{"formula": "tetragonal BaZrN2", "sg": "P4/nmm", "xc": "HSE06", "calculated lowest direct bandgap [eV]": 2.01, "experiment": "smallest direct gap = 1.99 eV (298 K, diffuse reflectance)"}
{"formula": "orthorhombic Sr2ZnSbP", "sg": "Cmc21", "xc": "an independent-particle absorption spectrum (r2SCAN+rVV10, shifted to G0W0's gap)", "remark": "by direct transitions alone, 1.29 eV above the indirect gap", "threshold energy hν for an absorption coefficient of 1 per micron [eV]": 2.25}
{"formula": "orthorhombic Ba5Ag6", "sg": "Cmmm", "xc": "r²SCAN", "formation enthalpy [eV/atom]": -0.3}
{"formula": "CuHgInTe3", "sg": "Cm", "xc": "Boltzmann equation in r2SCAN", "proportion of κL due to wave-like phonon tunnelling at 300 K (Boltzmann equation, r2SCAN) [%]": 3.78, "mean relative spectral width of the phonon modes at 300 K from Boltzmann transport theory at the r²SCAN level [%]": 3.48}
{"formula": "monoclinic SrLaMgTaO6", "sg": "P21", "case": "(010) facet", "xc": "r²SCAN", "surface energy [J m⁻²]": 1.5}
{"formula": "rhombohedral LaY3Se4", "sg": "R-3m", "xc": "phonons alone in r2SCAN, at 300 K", "electron MFP at 300 K from r²SCAN [nm]": 3.8}
{"formula": "monoclinic Al2Te2Se", "sg": "Cc", "xc": "r2SCAN+rVV10", "formation enthalpy [eV/atom]": -0.7}
{"formula": "orthorhombic Sc4CoTe", "sg": "Pnma", "xc": "r2SCAN+rVV10", "atomic volume [Å³/atom]": 21}
{"formula": "orthorhombic CaBiTaO5", "sg": "Pbca", "xc": "r²SCAN", "net spin moment [Bohr magnetons per atom]": 0.0}
{"formula": "orthorhombic Ca3Au2Bi", "sg": "Pnma", "case": "(301) facet", "xc": "r2SCAN+rVV10", "work function Φ [eV]": 3.0}
{"formula": "tetragonal Dy2Hg3", "sg": "I4/mmm", "xc": "r²SCAN", "formation enthalpy [eV/atom]": -0.5}
{"formula": "Ni6GaAs", "sg": "P4/mmm", "case": "(112) surface", "xc": "r²SCAN", "surface energy [J m⁻²]": 1.7}
{"formula": "monoclinic SrCa3O4", "sg": "C2/m", "xc": "r²SCAN", "ρ [g/cc]": 3.86, "formation energy ΔEcp relative to the most competing phases [meV/atom]": 24, "E_coh per atom [eV/atom]": 5.56}
{"formula": "monoclinic FePSe", "sg": "P21/c", "xc": "HSE06", "calculated lowest direct bandgap [eV]": 1.20}
{"formula": "L21 Co2NbSn", "xc": "r²SCAN", "incompressibility [GPa]": 188}
{"formula": "monoclinic TiNb2C2", "sg": "C2/c", "xc": "r²SCAN", "relative spread of the superconducting gap over the Fermi surface (r2SCAN, with any SOC correction) [%]": 51, "r2SCAN London penetration depth λL in the clean limit, including any SOC correction [nm]": 70, "ξ_clean (r²SCAN, incl. spin-orbit coupling correction, if any) [nm]": 46, "λ × mean-squared phonon energy from r2SCAN (SOC correction included, if any) [meV²]": 788, "ω_log (r2SCAN, with any SOC correction) [meV]": 19.6}